When HgZn2CdSe4 [I-4, tetragonal] is calculated with LDA, the hole mass (harmonic mean over directions) is 0.134 m_e, the shear modulus (Hill average) is 18.43 GPa, the Young's modulus (Hill average) is 50.55 GPa, the highest zone-centre vibration of the computed cell is 239.9 cm⁻¹, the energy of mixing from CdHg3Se4 and CdZn3Se4 in the I-42m structure is -0.180 meV/atom and the Poisson's ratio (Hill average) is 0.371.

We ran HSE06 on a neutral Pd vacancy (site 1 of 2) in Zr2Pd3Te10 [P-1] (30-atom cell) and found that its density of states within about 0.4 eV of the Fermi level is 0.337 states/eV per atom.

When BiYLa2Te2 [C2, monoclinic] is calculated with BEEF-vdW, the volume is 34.0 Å³/atom.

We ran r2SCAN on In substituting for Al (site 2 of 3) in Ga5Al3N7P [Cm] (1 in 6) and found that its lattice constant a is 12.10 Å, its lattice constant b is 3.262 Å, its lattice constant c is 11.28 Å, its mean distance from the doped site to its 4 nearest neighbours is 2.154 Å and its change in volume per atom is 2.427 %.

We ran MACE-MPA-0 (machine-learned potential) on Al4Ni2IrRu [R-3m, rhombohedral] and found that its lowest optical phonon at the zone centre (negative if imaginary) is 95.87 cm⁻¹.

When a rhodium-for-gallium substitution (RhGa) (site 1 of 2) in 2H epsilon-GaSe (site fraction 1/16) is calculated with optB88-vdW (remark: doubtful), the net spin moment of the cell is 0.223 μB and the largest spin moment on one atom is 0.129 μB.

We ran mBEEF on the (110) surface of RbSb2 [C2/m] (4.0 Å film) (remark: doubtful: it includes the strain energy of another functional's geometry) and found that its surface energy is 0.31 J/m2.

When a barium-for-lanthanum substitution (BaLa) in La2Sr2O5 [Cmce, orthorhombic] (site fraction 1/8) is calculated with optB88-vdW (remark: doubtful: the moment doesn't fit the electron count, so bands are partly filled on this k-mesh), the net spin moment of the cell is 0.662 μB and the largest spin moment on one atom is 0.086 μB.

When a mercury-for-aluminum substitution (HgAl) in AlGa3PAs3 [Pc, monoclinic] (site fraction 1/4) is calculated with PBEsol, the computed gap between filled and empty levels is 0.000 eV.

We ran PBEsol on the (110) face of CuNi2Ti [P4/mmm, tetragonal] (4.3 Å thick film) and found that its work function is 4.57 eV.

When the (010) face of Ir6NbTi5 [Immm, orthorhombic] (10.5 Å thick film) is calculated with r2SCAN+SOC, the density of states within about 0.2 eV of the Fermi level is 0.557 states/eV per atom.

When the (10-11) face of Al3Ga3Y2 [R-3m, rhombohedral] (10.4 Å thick film) is calculated with r2SCAN, the work function is 3.55 eV.

When S substituting for O in delafossite CuGaO2 [R-3m] (3.12% S) is calculated with DSH, the computed widest gap near the Fermi level is 3.211 eV and the computed gap between filled and empty levels is 3.211 eV. When undoped CuGaO2 (R-3m) is measured, the band gap is 2.55 eV (powder, optical absorption).

When neutral antisite platinum on the selenium sublattice (PtSe) in PtLa2Se [P6_3/mmc, hexagonal] (relative to the pure elements, supercell of 32 atoms) is calculated with MACE-MPA-0 (machine-learned potential), the defect formation energy is 1.92 eV.

We ran optPBE-vdW on a (11-20) film of GaAl3P3As (about 10 Å thick (on the ordered crystal's own axes)) and found that its ionization energy is 5.77 eV.

When a neutral missing tantalum atom (Va_Ta) (site 1 of 2) in MoVTa4C4 [P-1, triclinic] (30-atom supercell) is calculated with r2SCAN+SOC, the density of states within about 0.4 eV of the Fermi level is 0.392 states/eV per atom.

When the (101) face of CuZr4As [P4/mcc, tetragonal] (8.3 Å thick film) is calculated with N12, the computed band gap is 0.00 eV.

When the (100) face of PdNa2Se2 [Cmc2_1, orthorhombic] (7.4 Å thick film) is calculated with HISS, the computed smallest direct gap is 1.150 eV.

When a bismuth-for-antimony substitution (BiSb) (site 2 of 4) in Ga2In3PSb4 [R3m, rhombohedral] (site fraction 1/16) is calculated with N12, the density of states within about 0.4 eV of the Fermi level is 0.104 states/eV per atom.

We ran PBEsol on a gold-for-palladium substitution (AuPd) (next to 3 Ge and 9 Pd) in Pd25Ge9 [P-3, trigonal] (site fraction 1/25) and found that its density of states within about 0.4 eV of the Fermi level is 0.426 states/eV per atom.

When the (010) face of TiRb2F5 [Immm, orthorhombic] (6.3 Å thick film) is calculated with HSEsol (remark: doubtful: this k-mesh is coarse for a metal), the electron affinity is 2.06 eV.

We ran HSE06 on Pd7Te [Fm-3m, cubic] and found that its Poisson's ratio (Hill average) is 0.433.

When a neutral missing titanium atom (VTi) in ZnNi9Ti2 [P4/mmm, tetragonal] (48-atom supercell) is calculated with PBEsol, the spin polarisation near the Fermi level is -25.17 %.

We ran DD-r2SCANH on Mg2Al2Se3Te2 [P-3m1] and found that its computed widest gap near the Fermi level is 3.166 eV and its computed gap between filled and empty levels is 3.166 eV.